{"compound": "InBa₂O₄", "space_group": "I4/mmm, tetragonal", "method": "r²SCAN+D4", "average DOS within approximately ±0.2 eV of the Fermi level [states/eV per atom]": 0.996}
{"compound": "Mo₄AlTa₃Nb₈", "space_group": "Pm-3m, cubic", "method": "GGA-PBEsol", "reflectivity at 589 nm [%]": 61.49, "optical constant n at 193 nm": 0.865, "imaginary part of the refractive index at 193 nm": 2.877}
{"compound": "Cu₃CoSc₄", "space_group": "P4/mmm, tetragonal", "system": "-3.6% biaxial strain parallel to (001), zero out-of-plane strain", "method": "r²SCAN", "average DOS within approximately ±0.2 eV of the Fermi level [states/eV per atom]": 0.621, "degree of spin polarisation around EF [%]": 3.37, "orbital moment m_orb of the most strongly magnetic element [μB]": 0.028, "average of the two in-plane principal stresses (tension taken as positive) [GPa]": -8.950}
{"compound": "ZnNa₂SiS₄", "space_group": "Pc, monoclinic", "method": "DFT-LDA", "effective mass of electrons [mₑ]": 0.29}
{"compound": "AlRhTa₄", "space_group": "I422, tetragonal", "method": "HSE12s", "V/N [Å³/atom]": 16.9}
{"compound": "InBi₃Se₆", "space_group": "R-3m, rhombohedral", "system": "ordered R-3m structure with 17% unlike-atom pairs", "method": "r²SCAN+D3(BJ)", "V/N [Å³/atom]": 28.1}
{"compound": "ZrMo₂S₄Te₂", "space_group": "P-3m1, trigonal", "method": "r²SCAN+rVV10", "formation energy from the elements [eV per atom]": -0.88}
{"compound": "ZnS", "space_group": "P3m1", "system": "-1% biaxial strain in the (10-10) plane", "lab value": "unstrained ZnS (8-layer polytype, P63mc): volume = 19.71 Å³/atom (diffraction)", "method": "GGA-PBEsol", "V/N [Å³/atom]": 19.0}
{"compound": "WGa₃Sc₃O₁₂", "space_group": "R3, rhombohedral", "method": "GGA-PBEsol", "formation energy from the elements [eV per atom]": -2.64}
{"compound": "RhBa₄P", "space_group": "C2/m, monoclinic", "system": "biaxially strained by -1.6% in the (001) plane", "method": "r²SCAN", "length of lattice vector a [Å]": 15.81, "lattice parameter b [Å]": 4.509, "length of lattice vector c [Å]": 8.025, "density [g cm⁻³]": 4.003, "⟨dNN⟩ [Å]": 3.078, "d_min(P–first shell) [Å]": 3.135}
{"compound": "Mo₇Mn", "space_group": "P4/mmm, tetragonal", "system": "+1.6% biaxial strain parallel to (100), zero out-of-plane strain", "method": "v2-sregTM", "remark": "doubtful: the run may have ended in a false, metastable or unconverged electronic or spin state", "maximum local spin moment [μB]": 2.553}
{"compound": "TaNb7", "space_group": "I4/mmm", "method": "GFN1-xTB (tight binding)", "c44 [GPa]": 48.16, "Poisson's ratio (Voigt–Reuss–Hill average)": 0.333, "polycrystalline P-wave velocity [km/s]": 4.275, "transverse elastic wave velocity in the polycrystal [km/s]": 2.138, "Debye temperature ΘD from the average sound velocity [K]": 268.7}
{"compound": "Ta2Nb2TiN5", "space_group": "P-6m2", "method": "PET-OMat-S (machine-learned potential)", "G_VRH [GPa]": 205.8, "isotropic Young's modulus in the Voigt–Reuss–Hill (VRH) scheme [GPa]": 505.5, "c11 [GPa]": 580.9, "c12 [GPa]": 170.3, "c13 [GPa]": 139.2, "c33 [GPa]": 737.3}
{"compound": "BiSn₄Ag₂Ni₆Sb", "space_group": "P1, triclinic", "method": "r²SCAN", "formation energy from the elements [eV per atom]": -0.05}
{"compound": "Al₈Ru₂W", "space_group": "C2/m, monoclinic", "method": "r²SCAN", "average DOS within approximately ±0.4 eV of the Fermi level [states/eV per atom]": 0.404}
{"compound": "ordered YSe₀.₈S₀.₂", "space_group": "I4/mmm, tetragonal", "method": "OFR2", "remark": "doubtful: it includes the strain energy of another functional's geometry", "formation energy from the elements [eV per atom]": -1.96}
{"compound": "Al₁₆RhCuRu₆", "space_group": "C2/m, monoclinic", "method": "r²SCAN", "d_min(Cu–first shell) [Å]": 2.567, "d_max from Cu to its first coordination shell [Å]": 3.167}
{"compound": "AgSiBi₂Te₄", "space_group": "P2/m, monoclinic", "system": "at p = 2 GPa", "method": "PET-MAD-S 1.6 (machine-learned potential)", "V/N [Å³/atom]": 28.3}
{"compound": "C6H4ClNO", "space_group": "P21", "system": "-1% biaxial strain in the (100) plane", "method": "r²SCAN+D4", "calculated VBM–CBM gap [eV]": 0.85}
{"compound": "NbLa₃O₇", "space_group": "Pnma, orthorhombic", "method": "HSE", "Debye temperature ΘD from the average sound velocity [K]": 426.8}
{"compound": "Co₂Cu₁₃", "space_group": "C2/m, monoclinic", "method": "SOGGA11", "total magnetic moment per atom [μB/atom]": 0.14}
{"compound": "Sr₂As₂O₂Se₃", "space_group": "C2/m, monoclinic", "method": "HSE", "calculated minimum direct band gap [eV]": 1.597}
{"compound": "AlFe₄Mo₁₀", "space_group": "Amm2, orthorhombic", "method": "GGA-PBE", "maximum local spin moment [μB]": 1.570}
{"compound": "La3FeO6", "space_group": "Cmc21", "method": "GGA-PBEsol", "optical absorption threshold at 10 per micron [eV]": 2.944, "reflectivity at 589 nm [%]": 17.36, "optical constant n at 589 nm": 2.429, "imaginary part of the refractive index at 589 nm": 0.000, "optical constant n at 193 nm": 2.154, "imaginary part of the refractive index at 193 nm": 1.221}
{"compound": "C₆H₁₀INO₂", "space_group": "P-1, triclinic", "system": "at p = 2 GPa", "method": "TASK", "calculated VBM–CBM gap [eV]": 4.55}
{"compound": "Ti₇Ir", "space_group": "Fm-3m, cubic", "method": "PET-OMAD-S (machine-learned potential)", "formation energy from the elements [eV per atom]": -0.14}
{"compound": "AgPd₂Cr", "space_group": "P4/mmm, tetragonal", "system": "at p = 8 GPa", "method": "OFR2", "average DOS within approximately ±0.2 eV of the Fermi level [states/eV per atom]": 0.673, "average vF [10⁵ m/s]": 3.690, "degree of spin polarisation around EF [%]": 65.71, "maximum local spin moment [μB]": 3.335}
{"compound": "Al₂Ni₃PdTi₂", "space_group": "P3m1, trigonal", "system": "under uniaxial strain of +2% in the [1-100] direction", "method": "HSE", "average DOS within approximately ±0.2 eV of the Fermi level [states/eV per atom]": 0.497}
{"compound": "Hg₄PbS₅", "space_group": "I4/mmm, tetragonal", "system": "at p = 0.5 GPa", "method": "GAM", "average DOS within approximately ±0.2 eV of the Fermi level [states/eV per atom]": 0.273}
{"compound": "α-carbon tetrafluoride", "system": "at p = 6 GPa", "lab value": "CF4 (C2/c) at ambient pressure: volume = 13.28 Å³/atom (diffraction)", "method": "MACE-MPA-0+D3(BJ) (machine-learned potential)", "V/N [Å³/atom]": 11.2}
{"compound": "chromium disilicide (CrSi₂)", "space_group": "Fddd, orthorhombic", "system": "under +2.25% shear between [010] and [100]", "lab value": "unstrained CrSi2 (P6222): smallest direct gap = 0.67 eV (optical absorption)", "method": "mBJ", "calculated minimum direct band gap [eV]": 0.520}
{"compound": "Ni₅Co₄Fe₃", "space_group": "Pmm2, orthorhombic", "method": "PET-OMat-S (machine-learned potential)", "remark": "without LO-TO splitting", "maximum zone-center phonon frequency (no LO-TO splitting) [cm^-1]": 276}